| Compound | Symmetry | System | measured | Method | Remark | Result |
|---|---|---|---|---|---|---|
| Ru2Al3 | I4/mmm | - | - | MACE-MPA-0 (machine-learned potential) | - | average volume per atom 13.8 Å^3/atom |
| K2AgAs | P63/mmc | - | - | DFT-PBEsol | - | softest optical mode frequency at q = 0 (negative if unstable) 38.33 cm⁻¹ |
| TiPt2CoSi4 | Pm | +1.5% uniaxial strain along [010], other dimensions held | - | DFT-PBE | - | density of states N(E) averaged over approximately E_F ± 0.2 eV 0.381 states/eV per atom; strain energy 1.937 meV atom⁻¹; σ_uniaxial (tensile > 0) 3.070 GPa |
| RuAsP | Pmn21 | -1.5% uniaxial strain along [001] | - | hybrid DFT (HSE06) | - | calculated smallest direct gap 1.479 eV |
| Ba4SrZr5O15 | Cmmm | - | - | rigid-ion Morse (force field) | - | average volume per atom 14.7 Å^3/atom |
| Hf5GaSn3 | P63/mcm | -0.5% strain applied along the [1-100] axis | - | MACE-MPA-0 (machine-learned potential) | - | average volume per atom 20.7 Å^3/atom |
| CsCl-type caesium bromide | Pm-3m | - | static permittivity = 6.6 (temperature doubtful, printed as about 20 K) | DFT-PBEsol | - | static dielectric constant ε_0 7.9 |
| RbMnMo2O8 | C2/m | - | - | PBE+U | - | magnetic moment 0.00 Bohr magnetons per atom |
| Ga2AlAs3 | P3m1 | in the unit cell of Ga2AlP3 | - | PBE+D3(BJ) | - | hole effective mass (harmonic mean over directions) 0.194 m_0 |
| PbGe2Te3 | P-3m1 | (0001)-plane biaxial strain: +1%, cell clamped out of plane | - | WC | - | calculated band-gap energy 0.60 eV |
| RbN2 | I4/mmm | - | - | DFT-PBE | - | density of states N(E) averaged over approximately E_F ± 0.2 eV 0.776 states/eV per atom; avg. Fermi velocity v_F 2.890 10⁵ m/s; stiffness matrix element C11 25.17 GPa; stiffness matrix element C12 25.89 GPa; stiffness matrix element C13 1.48 GPa; stiffness matrix element C33 85.00 GPa |
| B32 LiGa | - | in the unit cell of LiAl | - | MACE-MPA-0 (machine-learned potential) | without LO-TO splitting | highest Γ-point phonon frequency 320 cm⁻¹ |
| SnPbO3 | Amm2 | biaxially strained by -1.2% in the (001) plane | unstrained SnPbO3 (Fd-3m): band gap = 2.8 eV (powder, UV-vis diffuse reflectance) | GLLB-SC | - | calculated smallest direct gap 4.759 eV |
| LaAlSi | I41md | biaxially strained by +2% in the (001) plane | - | DFT-PBE | - | softest optical mode frequency at q = 0 (negative if unstable) 102.6 cm⁻¹ |
| Pd2HgAg | C2/m | biaxially strained by -2% in the (010) plane | - | DFT-PBEsol | - | density of states at the Fermi energy 0.462 states/eV per atom; strain energy 9.406 meV atom⁻¹; direction-averaged in-plane stress σ_ip (positive for tension) -4.436 GPa |
| BaPd2Bi2 | P4/mmm | - | - | SCAN | - | density of states N(E) averaged over approximately E_F ± 0.2 eV 0.407 states/eV per atom |